Task: estimate the DFT (PBEsol) result for HfTiTa2Si8 (space group P2).
Answer: mean atomic volume 14.5 Å3/atom

Task: estimate the DFT (r2SCAN) result for ordered Cd0.75Mg0.25S0.25Se0.75 (space group P3m1).
Answer: mean atomic volume 27.3 Å3/atom

Task: estimate the hybrid DFT (HSE06) result for Rb2SnH5F (space group I4mm) (uniaxially strained by +1.5% along [100]).
Answer: onset of the high-absorption region (α ≥ 10/μm) 5.567 eV, R(589 nm) 6.109 %, n at 589 nm 1.657, extinction coefficient at 589 nm 0.000, n at 193 nm 2.117 and extinction coefficient at 193 nm 0.427

Task: estimate the hybrid DFT (HSE06) result for Na3VTe4 (space group I-43m).
Answer: Poisson's ratio (Voigt–Reuss–Hill average) 0.412, polycrystalline longitudinal sound velocity 2.323 km/s, polycrystalline shear wave velocity 0.897 km/s and Debye temperature from elastic constants 96.50 K

Task: estimate the DFT (LDA) result for HfNb4C5 (space group R-3m).
Answer: near-Fermi-level density of states (DOS, window half-width ≈ 0.2 eV) 0.285 states/eV per atom

Task: estimate the rVV10 result for C34H30N4S2 (space group P-1) (at 4 GPa) (remark: doubtful: the cell isn't fully relaxed).
Answer: mean atomic volume 8.0 Å3/atom
Measurements on C34H30N4S2 (P-1) at ambient pressure find a volume of 10.35 Å³/atom (293 K, diffraction).

Q: What does DFT (r2SCAN) give for Ti3Ni3Ge2Si (space group Imm2) (at the lattice parameters of Ti3Pt3Ge2Si)?
A: The hole eff. mass (directional harmonic avg.) is 0.827 m0.

Task: estimate the vdW-DF2 result for S (space group Cmcm) (at a pressure of 3 GPa).
Answer: electron band mass 0.25 m0

Q: What does MS1 give for Ti2MoPt (space group P4/mmm) (remark: doubtful)?
A: The avg. Fermi velocity vF is 3.215 10⁵ m/s.

Q: What does DFT (PBEsol) give for Ca3In2O6 (space group I4/mmm)?
A: The hole eff. mass (directional harmonic avg.) is 0.924 m0 and the median of the optical transition energies is 6.880 eV.

Q: What does DFT (r2SCAN) give for Cu2CdSiS2Se2 (space group C2)?
A: The electron band mass is 0.16 m0.

Task: estimate the hybrid DFT (HSE06) result for PbTe (space group P6_3/mmc) (uniaxially strained by +2% along [0001]).
Answer: average strain perpendicular to the loading direction -0.740 %

Task: estimate the hybrid DFT (HSE06) result for ordered LiLuPdSn0.5Si0.5 (space group R3m) (at the lattice parameters of Li2Lu2Pd2SiGe).
Answer: calculated energy gap 0.67 eV

Q: What does PET-MAD-S 1.6 (machine-learned potential) give for Hg2ZnSb2 (space group P3m1) (remark: without LO-TO splitting)?
A: The maximum zone-center phonon frequency (no LO-TO splitting) is 136 cm^-1.

Q: What does DFT (PBEsol) give for LiFeSe2 (space group I4_1/amd)?
A: The mean atomic volume is 16.9 Å3/atom.

Q: What does RPA@PBEsol give for L10 PtFe (remark: not the ground state; doubtful: it includes the strain energy of another functional's geometry)?
A: The ΔEf is -0.32 eV/atom.
Experimentally, it has a formation enthalpy of -45.9 kJ/mol (give or take 0.02).

Q: What does rev-vdW-DF2 give for CdGeCl4 (space group C2/m) (at the lattice parameters of CdGeBr4)?
A: The incompressibility is 5 GPa.

Q: What does BEEF-vdW give for TaTiNb5Pd (space group Immm)?
A: The ΔEf is -0.03 eV/atom.

Q: What does DFT (PBEsol) give for Cd3Be2Se5 (space group Imm2)?
A: The electron band mass is 0.13 m0.

Q: What does HSE12s+SOC give for Pb4CdS2Se3 (space group R-3m)?
A: The calculated energy gap is 0.41 eV.

Q: What does DFT (r2SCAN) give for BaGdS2 (space group R-3m) (remark: doubtful: it includes the strain energy of another functional's geometry)?
A: The ΔEf is -2.31 eV/atom.

Task: estimate the PET-OMat-S (machine-learned potential) result for IrCu11 (space group C2/m).
Answer: isotropic shear modulus μ (Hill approximation) 51.74 GPa, polycrystalline Young's modulus (Hill) 139.7 GPa, Poisson's ratio (Voigt–Reuss–Hill average) 0.349, polycrystalline longitudinal sound velocity 4.686 km/s, polycrystalline shear wave velocity 2.254 km/s and Debye temperature from elastic constants 328.5 K

Task: estimate the DFT (PBEsol) result for TiSSe (space group I2_12_12_1) (uniaxially strained by +2% along [010]).
Answer: total (electronic + ionic) dielectric constant 12.2

Task: estimate the DFT (r2SCAN) result for Lu2GeSe (space group R-3m) (at the lattice parameters of Lu2SiSe).
Answer: near-Fermi-level density of states (DOS, window half-width ≈ 0.2 eV) 0.143 states/eV per atom, isotropic shear modulus μ (Hill approximation) 51.97 GPa, polycrystalline Young's modulus (Hill) 126.9 GPa, second-order elastic constant C11 138.7 GPa, second-order elastic constant C12 41.91 GPa and second-order elastic constant C13 46.09 GPa